First-principles data

With PW91, we obtain for a two-dimensional (2D) nanosheet of SnSe an ionisation energy of 4.45 eV. Calculations on ordered NbS1.5Se0.5 in P3m1 with PBE+D3(BJ) yield an average volume per atom of 19.3 Å³ per atom. Calculations on RuAl2 in Fddd (under uniaxial strain of +1% in the [100] direction) with PET-MAD-S 1.6 (machine-learned potential) yield an average volume per atom of 13.9 Å³ per atom. With DFT-PBEsol, we obtain for ordered Sn0.5Si0.5O2 in I-4m2 a polycrystalline shear modulus in the Voigt-Reuss-Hill approximation of 72.04 GPa, a Young's modulus E in the Hill approximation of 191.7 GPa, a single-crystal elastic constant C11 of 300.8 GPa, a single-crystal elastic constant C12 of 115.7 GPa and a single-crystal elastic constant C13 of 144.8 GPa. With DFT (LDA), we obtain for zinc-blende Sn0.5Ge0.5 (pressure: 1 GPa) (remark: without LO-TO splitting) a highest optical phonon frequency at Γ of 244 cm^-1. With DFT-PBE, we obtain for InCrO3 in R3c (biaxially strained by +1% in the (10-10) plane) a largest atomic spin magnetic moment of 2.425 μ_B, an energy relative to the unstrained structure of 1.515 meV per atom and an average in-plane stress (tensile positive) of 2.585 GPa. When unstrained InCrO3 (Pnma) is measured, the ordered moment is 2.5 μB (for Cr, 1.5 K, neutron powder diffraction). Calculations on HfSn2SiO8 in P2/m with SevenNet-l3i5 (machine-learned potential) yield a polycrystalline shear modulus in the Voigt-Reuss-Hill approximation of 100.5 GPa and a Young's modulus E in the Hill approximation of 259.5 GPa. With DFT-PBE, we obtain for Lu3C2I in P-3m1 an electron band mass of 0.27 m₀. With PBE+D3(BJ), we obtain for Sn3S5Se in P3m1 (under uniaxial strain of -3% in the [0001] direction) (remark: doubtful) a direction-averaged hole mass mh (harmonic mean) of 1.227 m₀. With DFT-r2SCAN, we obtain for ordered Hf0.25Zr0.5Ti0.25O2 in I-42m (biaxially strained by -2% in the (110) plane) a wavenumber of the lowest-lying optical phonon at the Brillouin zone centre (negative if imaginary) of 83.16 cm^-1. Calculations on anatase TiO2 in I41/amd (-1% biaxial strain in the (001) plane) with GFN1-xTB (tight binding) yield an energy relative to the unstrained structure of 1.380 meV per atom and an average in-plane stress (tensile positive) of -2.167 GPa. Calculations on ScAg2Cd in Fm-3m with DFT (LDA) (remark: doubtful: it includes the strain energy of another functional's geometry) yield a formation energy from the elements of -0.28 eV atom⁻¹.